Calculated properties

With DFT (PBEsol), we obtain for Cl on the N site (Cl(N)) (next to 2 Hf and 4 Sc) in Hf3Sc5N8 (R-3m) (1 in 16) an energy of substitution of 3.63 eV. With DFT (PBEsol), we obtain for H on the O site (H(O)) (2-fold site) in MoZnO4 (P2/c) (1 in 16) an energy of substitution of 3.84 eV. Calculations on the (010) surface plane of AlCo3Mn2 (Cmmm) (11.9 Å film) with hybrid DFT (HSE06) (remark: doubtful) yield a work function φ of 4.19 eV. Calculations on the (11-20) surface plane of Cu5AgNi (R3m) (3.9 Å film) with DFT (r2SCAN) yield a magnetic moment of 0.10 Bohr magnetons per atom. With MS-B86bl, we obtain for the (100) surface plane of ordered W0.8Mo0.2 (I4/m) (10.6 Å film) (remark: doubtful: it includes the strain energy of another functional's geometry) a surface energy σ of 3.86 J/m². Calculations on a neutral Hf vacancy (V(Hf)) (site 3 of 3) in TiHf6C7 (R-3m) (42-atom cell) with DFT (r2SCAN) yield a density of states within about 0.4 eV of the Fermi energy of 0.261 states/eV per atom. Calculations on O substituting for Cl (2-fold site) in KMnCl3 (I4/mcm) (1 in 24) with mBEEF (remark: doubtful: it includes the strain energy of another functional's geometry) yield an energy of substitution of 0.92 eV. Calculations on Al on the Si site (Al(Si)) (next to 3 C and 1 Ge) in SnSi3C2Ge2 (P3m1) (1 in 12) with DFT (PBEsol) yield a density of states within about 0.4 eV of the Fermi energy of 0.089 states/eV per atom. Calculations on Cu2YCaGe2 (P-3m1) with WC yield a calculated energy band gap of 0.00 eV. Calculations on the (110) surface plane of InPdBa (C2/m) (8.8 Å film) with DFT (PBEsol) yield a work function φ of 3.53 eV. With DFT (LDA), we obtain for a neutral O vacancy (V(O)) (site 4 of 5) in Fe9O10 (P-1) (38-atom cell, Fe-rich) (remark: not the ground state; doubtful: it includes the strain energy of another functional's geometry) an E_form of 1.19 eV. Calculations on a neutral Ga self-interstitial (Ga(i)) in Ga2In4N5As (P1) (24-atom cell) with HISS (remark: doubtful: a label or description may not fit the structure that was computed) yield a density of states within about 0.4 eV of the Fermi energy of 0.111 states/eV per atom. With HSE06+D3(BJ), we obtain for P substituting for Se (site 6 of 6) in TaW3Se6Te2 (P3m1) (1 in 18) (remark: doubtful: the cell isn't fully relaxed) an energy of substitution of 1.24 eV. Calculations on Ni2SiO4 spinel with HISS yield a calculated largest energy gap near the Fermi level of 5.867 eV, a calculated electronic gap between occupied and empty levels of 5.867 eV and a largest atomic spin magnetic moment of 1.767 Bohr magnetons. As measured, Ni2SiO4 (Pnma) has an ordered moment of 2.03 μB (for Ni, 2 K, neutron powder diffraction). With DFT (r2SCAN), we obtain for the (001) surface of Cu2HfS2Se (C2/m) (13.3 Å film) a calculated E_g^dir of 0.787 eV. Calculations on PtMnSe4 (C2/m) with rVV10 (remark: not the ground state) yield a lowest optical phonon frequency at Γ (imaginary shown as negative) of 72.01 cm^-1.